Computed values

crystal	symmetry	case	method	remark	highest phonon wavenumber at q = 0 (without LO–TO splitting) [cm^-1]	observed
CoAuIn3	P3m1	-	PBEsol	without LO-TO splitting	187	-
Ti2CSi	P63/mmc	-	HSE06	without LO-TO splitting	658	-
ordered Hg<sub>0.25</sub>Cd<sub>0.75</sub>O	No. 47	uniaxial strain ε = -1.5% along [010]	r2SCAN	without LO-TO splitting	412	-
CoMo<sub>3</sub>	No. 71	+1% [001] uniaxial strain, lateral dimensions fixed	PBEsol	without LO-TO splitting	261	-
Y<sub>3</sub>Rh<sub>2</sub>Ag	No. 123	+1.5% equibiaxial strain in (001), other strain components zero	HSE06	without LO-TO splitting	188	-
Sc6As2PSe3	C2/m	-	PET-OMat-S (machine-learned potential)	without LO-TO splitting	302	-
InCu<sub>2</sub>Sn<sub>4</sub>	No. 166	-	r2SCAN	without LO-TO splitting	152	-
CsMgZn<sub>3</sub>P<sub>3</sub>	No. 25	-	MACE-MPA-0 (machine-learned potential)	without LO-TO splitting	359	-
4H-silicon carbide	-	(10-10) in-plane biaxial strain of -0.5%	PBEsol	without LO-TO splitting	918	unstrained SiC (3C (zinc blende), F-43m): highest zone-centre phonon = 797.5 cm⁻¹ (292 K, FTIR reflectance)
Mg3BN3	P4/mmm	at 12 GPa	r2SCAN	without LO-TO splitting	1841	-
Zr2InN	R3m	-	r2SCAN	without LO-TO splitting	499	-
ScWB<sub>2</sub>	No. 38	-	PBEsol	without LO-TO splitting	736	-
Ta<sub>2</sub>Se	No. 129	uniaxial strain ε = +2.4% along [100]	rVV10	without LO-TO splitting	206	-
IrPtSn<sub>4</sub>	No. 123	-	r2SCAN	without LO-TO splitting	189	-
LiScPb<sub>2</sub>O<sub>6</sub>	No. 146	uniaxial strain ε = +1.6% along [11-20]	r2SCAN	without LO-TO splitting	585	-
Mo<sub>2</sub>TiTe<sub>6</sub>	No. 12	fixed Zr<sub>2</sub>TiTe<sub>6</sub> cell	r2SCAN+rVV10	without LO-TO splitting	263	-
BeZn<sub>3</sub>Te<sub>4</sub>	No. 215	+1.5% equibiaxial strain in (111), other strain components zero	PBEsol	without LO-TO splitting	417	-
ordered Ga<sub>0.25</sub>Al<sub>0.75</sub>P<sub>0.5</sub>Sb<sub>0.5</sub>	No. 160	-	r2SCAN	doubtful: differences from other cells or methods may come from unequal k-meshes, smearings or other settings; without LO-TO splitting	436	-
Cs4Cu4Te3Se	Cm	-1.5% uniaxial strain along [100]	r2SCAN	without LO-TO splitting	304	-
ordered Mg<sub>0.6</sub>Zn<sub>0.4</sub>Se	No. 119	-	r2SCAN+D3(BJ)	without LO-TO splitting	352	-
LiZrPtGa	F-43m	-	PET-MAD-S 1.6 (machine-learned potential)	without LO-TO splitting	352	-
CaLuNi<sub>2</sub>As<sub>2</sub>	No. 164	-	PET-OMat-S (machine-learned potential)	without LO-TO splitting	268	-
ordered Ga<sub>0.625</sub>Sc<sub>0.375</sub>N	No. 156	fixed Ga<sub>5</sub>Al<sub>3</sub>N<sub>8</sub> cell	r2SCAN	without LO-TO splitting	847	-
Ag<sub>2</sub>ZnSiO<sub>4</sub>	No. 7	uniaxial strain ε = -1% along [001]	r2SCAN	without LO-TO splitting	931	-
GaAl<sub>2</sub>As<sub>2</sub>Sb	No. 119	P = 1.5 GPa	r2SCAN	without LO-TO splitting	382	-
SrMgBiH	P4/nmm	-	LDA	without LO-TO splitting	806	-
Zr<sub>4</sub>PdHg	No. 123	-	SevenNet-l3i5 (machine-learned potential)	without LO-TO splitting	183	-
MgZn<sub>2</sub>Se<sub>3</sub>	No. 119	-	PBEsol	without LO-TO splitting	321	-
HfSiC<sub>2</sub>	No. 31	-	PET-OMAD-S (machine-learned potential)	without LO-TO splitting	857	-
Co<sub>2</sub>HfGa	No. 123	(001) in-plane biaxial strain of +1.5%	r2SCAN	without LO-TO splitting	232	-
Ba2AgCuS4	C2/m	on the lattice of Sr2AgCuS4	PBEsol	without LO-TO splitting	377	-
ordered SnS<sub>0.8</sub>Te<sub>0.2</sub>	No. 166	-	PET-OMat-S (machine-learned potential)	without LO-TO splitting	216	-